tetragonal ZrHfGe2O8 (space group I-4m2, tetragonal)
functional: DFT-PBEsol
bulk modulus B: 209 GPa

C14 YOs2 (space group P63/mmc), -4.5% biaxial strain in the (0001) plane
functional: DFT-PBEsol
DOS within ~0.4 eV of EF: 0.696 states/eV per atom
strain energy Es: 97.24 meV/atom
mean in-plane normal stress in the tension-positive convention: -22.22 GPa

FeNiP2Br2 (space group Pm)
functional: DFT-PBEsol
cell length a: 5.276 Å
b: 3.387 Å
lattice constant c: 5.610 Å
calculated density: 5.580 g/cm³
mean nearest-neighbor separation: 2.254 Å
∠(a, c) of the conventional cell: 93.21 degrees

rhombohedral CuSbSe2 (copper antimony diselenide) (space group R3m, rhombohedral)
functional: DFT-PBE
volume per atom: 27 A^3/atom

rhombohedral HfWCTi (space group R3m, rhombohedral)
functional: MACE-MPA-0 (machine-learned potential)
remark: without LO-TO splitting
highest optical phonon frequency at Γ: 456 1/cm

cubic NbN (niobium nitride) (space group Fm-3m, cubic), under 5 GPa
functional: PET-OMat-S (machine-learned potential)
volume per atom: 11 A^3/atom
lab value: NbN (Fm-3m) at ambient pressure: volume 10.52 Å³/atom (diffraction)

orthorhombic In2Ag8AuSb (space group Amm2, orthorhombic), +1.6% isotropic strain within the (001) plane
functional: DFT-PBE
longest Sb bond length in the first coordination shell: 3.235 Å
lattice strain Δd/d0 of the (001) planes: -1.810 %

rhombohedral Al2RuBiO6 (space group R3, rhombohedral)
functional: DFT (r2SCAN)
remark: doubtful: it includes the strain energy of another functional's geometry
enthalpy of formation: -2.1 eV atom⁻¹

InGa3O6 (space group Cm)
functional: DFT-PBE
enthalpy of formation: -1.6 eV atom⁻¹

Sn2CGe (space group P-4m2)
functional: optB88-vdW
lowest zone-centre optic mode frequency (negative when imaginary): 78.56 1/cm

monoclinic MoSeS (molybdenum sulfide selenide) (space group C2/m, monoclinic), +1% isotropic strain within the (100) plane
functional: r2SCAN+rVV10
computed direct band gap: 1.467 eV

PbSc2B2O7 (space group R32), +2% uniaxial strain along [0001]
functional: DFT (r2SCAN)
strain energy Es: 1.308 meV/atom
axial stress under uniaxial loading (tensile positive): 1.370 GPa

orthorhombic Cr2OSI2 (space group Pmm2, orthorhombic)
functional: rev-vdW-DF2
magnetic moment per atom: 1.0 μ_B/atom

tetragonal PdLi2H4 (space group I4/mmm, tetragonal)
functional: DFT-PBEsol
enthalpy of formation: -0.4 eV atom⁻¹

MgZnAsI (space group P3m1)
functional: SevenNet-0 (machine-learned potential)
lowest zone-centre optic mode frequency (negative when imaginary): 29.81 1/cm

Zn2SSe (space group P3m1), -1.6% biaxial strain in the (0001) plane
functional: Stillinger-Weber (force field)
strain energy Es: 4.761 meV/atom
mean in-plane normal stress in the tension-positive convention: -2.328 GPa